DFT results

Within r2SCAN, cubic CsLiSO₄ (F-43m, cubic) (remark: doubtful) is found to have a hole eff. mass (directional harmonic avg.) of 2.889 m_0.
Within SOGGA11, orthorhombic Hg₂ZnSeTe₂ (Imm2, orthorhombic) (-3.6% uniaxial strain along [100]) is found to have an E(ε) − E(0) of 6.726 meV per atom and a uniaxial normal stress (compression negative) of -1.714 GPa.
trigonal MgTlO₆I (P312, trigonal) (at 12 GPa) was studied in r2SCAN, where its cell volume per atom equals 11.2 Å3/atom.
rhombohedral Pt₂AgB (R3m, rhombohedral) was studied in HSE06, where its average DOS within approximately ±0.2 eV of the Fermi level equals 0.192 states/eV per atom and its average vF equals 8.196 10⁵ m/s.
rhombohedral InSbO₃ (R3m, rhombohedral) was studied in DD-PBE0, where its calculated bandgap energy equals 4.85 eV.
Within PBEsol, tetragonal In₂Ga₂AlP₅ (I-4m2, tetragonal) is found to have a cell volume per atom of 22.2 Å3/atom.
Within r2SCAN, trigonal Ir₂CuAl₆ (P-3m1, trigonal) is found to have a cell volume per atom of 16.5 Å3/atom.
Within r2SCAN+rVV10, tetragonal VTa₂NbC₄ (P4/mmm, tetragonal) is found to have an average DOS within approximately ±0.2 eV of the Fermi level of 0.428 states/eV per atom.
orthorhombic In₅Sb₃Te₃ (Pmm2, orthorhombic) was studied in r2SCAN, where its E_f equals -0.33 eV per atom.
carobbiite (KF) was studied in PET-OMAD-S (machine-learned potential), where its cell volume per atom equals 18.7 Å3/atom. When it is measured, the volume is 19.11 Å³/atom (diffraction).
Within r2SCAN, Cs2RbMg3H9 (R-3m) (-1% uniaxial strain along [11-20]) is found to have a cell volume per atom of 16.0 Å3/atom.
orthorhombic WSe₃ (Pbcm, orthorhombic) was studied in PBEsol, where its E_f equals 0.20 eV per atom.